Calculated properties

We ran HSE12s on tetragonal FePt2 (space group I41/amd) (↑↓↑↓ spin stacking of (110) planes) and found that its V/N is 14.9 Å³/atom.
When C2H3P (space group Cmc21) is calculated with vdW-DF3-opt2, the V/N is 12.7 Å³/atom.
We ran r2SCAN+rVV10 on tetragonal LiCdBN2 (space group I-4m2) and found that its V/N is 14.7 Å³/atom.
We ran PET-MAD-S 1.6 (machine-learned potential) on VWB4 (space group Pmmm) and found that its V/N is 8.2 Å³/atom.
We ran DFT-HSE06 on Sc2In2P3F3 (space group C2) (-3% uniaxial strain along [010]) and found that its V/N is 20.4 Å³/atom.
When monoclinic Zn6S3SeTe2 (space group Cm) is calculated with PET-OMat-S (machine-learned potential), the V/N is 23.8 Å³/atom.
We ran rVV10 on triclinic C7H5NO5 (space group P-1) (under biaxial strain of +1.5% in the (001) plane) and found that its V/N is 9.8 Å³/atom. As measured, unstrained C7H5NO5 (P-1) has a volume of 9.91 Å³/atom (120 K, diffraction).
When cubic MgHfPb2O6 (space group F-43m) is calculated with DFT-r2SCAN, the V/N is 14.2 Å³/atom.
We ran DFT-PBEsol on rhombohedral ZrVFe3Co (space group R3m) (remark: doubtful) and found that its V/N is 12.4 Å³/atom.
We ran DFT-r2SCAN on CrB-type scandium monosilicide (space group Cmcm) (under biaxial strain of +2% in the (100) plane) and found that its V/N is 18.6 Å³/atom.
We ran DFT-PBEsol on rhombohedral Mg2HgZnSe4 (space group R3m) and found that its V/N is 25.9 Å³/atom.
We ran DFT-r2SCAN on orthorhombic Ag5Zn3 (space group Amm2) and found that its V/N is 16.1 Å³/atom.
We ran DFT-PBEsol on orthorhombic Mg4SSe2Te (space group Pmm2) (under 2 GPa) and found that its V/N is 25.7 Å³/atom.
We ran HSE06+D3 on monoclinic Bi4Te4SeS (space group P2/m) (-1.5% [010] uniaxial strain) and found that its V/N is 31.9 Å³/atom.
We ran DFT-r2SCAN on orthorhombic PbMn2STe2 (space group Imm2) (remark: not the ground state) and found that its V/N is 32.7 Å³/atom.
We ran MACE-MPA-0 (machine-learned potential) on tetragonal SrTi2HfO6 (space group P4/mmm) (under 2 GPa) and found that its V/N is 11.7 Å³/atom.
When tetragonal MgZrHg (space group P4/nmm) is calculated with DFT (LDA), the V/N is 20.4 Å³/atom.
We ran DFT-HSE06 on Al2TiO5 (space group Pnnm) (+3% biaxial strain in the (010) plane) and found that its V/N is 12.1 Å³/atom.
We ran DFT-PBEsol on Cu3SbTe4 (space group I-42m) and found that its V/N is 27.1 Å³/atom.
We ran DFT-HSE06 on orthorhombic Y3NbO7 (space group Cmcm) (under biaxial strain of +1.6% in the (001) plane) and found that its V/N is 13.3 Å³/atom.
When tetragonal CuAuSn (space group I4/mmm) (under biaxial strain of +1% in the (001) plane) is calculated with DFT-r2SCAN, the V/N is 18.2 Å³/atom.
We ran PET-OMat-S (machine-learned potential) on MgCr3VS8 (space group R3m) and found that its V/N is 18.8 Å³/atom.
When rhombohedral Mo2Ti3Hf2N7 (space group R3m) is calculated with DFT-PBEsol, the V/N is 10.1 Å³/atom.
We ran DFT-PBEsol on tetragonal Ag4S3 (space group I41/amd) and found that its V/N is 23.5 Å³/atom.
We ran PET-OMAD-S (machine-learned potential) on rhombohedral LuInSe2 (space group R3m) and found that its V/N is 26.1 Å³/atom.
We ran DFT-r2SCAN on Fe5Ge2 (space group Ibam) (remark: doubtful: it relaxed to a cell whose proportions differ from the given one's by over 8%) and found that its V/N is 12.8 Å³/atom.
We ran DFT-r2SCAN on orthorhombic Hf4N (space group Cmce) (under 10 GPa) and found that its V/N is 17.3 Å³/atom.
When orthorhombic RuNi3Ge2Si2 (space group Amm2) (-2% [010] uniaxial strain) is calculated with DFT-r2SCAN, the V/N is 12.6 Å³/atom.
When orthorhombic lithium metaplumbate (Li2PbO3) (space group Cmc21) is calculated with MACE-MPA-0 (machine-learned potential), the V/N is 13.0 Å³/atom.
When tetragonal La2AsPO8 (space group I-4) (+1% [100] uniaxial strain) is calculated with DFT-PBEsol, the V/N is 12.8 Å³/atom.
When MnNi2As (space group P4/mmm) (-1.6% biaxial strain in the (001) plane) is calculated with DFT-r2SCAN, the V/N is 12.0 Å³/atom.
We ran DFT-PBEsol on tetragonal Rh6CoNiAl8 (space group I4/mmm) and found that its V/N is 12.7 Å³/atom.